Simulation summary

B1 CdO, (001) slab, 9.4 Å thick film; r²SCAN; computed smallest direct gap: 1.668 eV [measured: bulk CdO (Fm-3m): smallest direct gap 2.3 eV (approximate)]
2H β-GaSe, 2D slab, layer count 3; HSE06+D3(BJ); computed smallest direct gap: 2.143 eV [measured: bulk GaSe (P63/mmc): smallest direct gap 1.97 eV (powder, diffuse reflectance)]
S₃SeSn₂ (Pmc2₁, No. 26), 2D slab, layer count 2; HSE06@PBE; computed smallest direct gap: 1.648 eV
Sb₂Se₂Te (R3̄m, No. 166), 2D slab, layer count 3; WC; computed smallest direct gap: 0.299 eV
CdMgSSe (R3m), (11-20) surface, 6.3 Å film; HSE06@PBE; computed smallest direct gap: 3.063 eV
Na2S, (111) film, about 11 Å thick; HSE06@PBE; computed smallest direct gap: 3.367 eV
tin silicide (SnSi₅) (P3m1, No. 156); GGA-PBEsol (remark: doubtful: the gap is so narrow that the bands may be crossed or inverted); computed smallest direct gap: 0.362 eV
R-Nb2O5 (C2/m); HSE06@PBE; computed smallest direct gap: 5.031 eV [measured: Nb2O5 (orthorhombic T-phase, Pbam): band gap 3.42 eV (powder, UV-vis spectroscopy)]
gallium aluminum oxide (GaAlO₃) (R3̄, No. 148), (112̄0) slab, 9.9 Å thick film; PBE+D3(BJ); computed smallest direct gap: 2.142 eV [measured: GaAlO3 (alloy, R-3c): band gap 6.45 eV (film, XPS energy-loss onset)]
GeO₂, (001)-oriented film, ~11 Å thick, outermost O replaced by S; GGA-PBE; computed smallest direct gap: 1.561 eV
4H-S₂Sn, 2D slab, 1L; HSE06@PBE; computed smallest direct gap: 2.658 eV [measured: bulk S2Sn (P-3m1): smallest direct gap 2.88 eV (optical measurement)]
Ga3NAs2 (P3m1), (11-20) surface, 7.4 Å film; GGA-PBE; computed smallest direct gap: 0.974 eV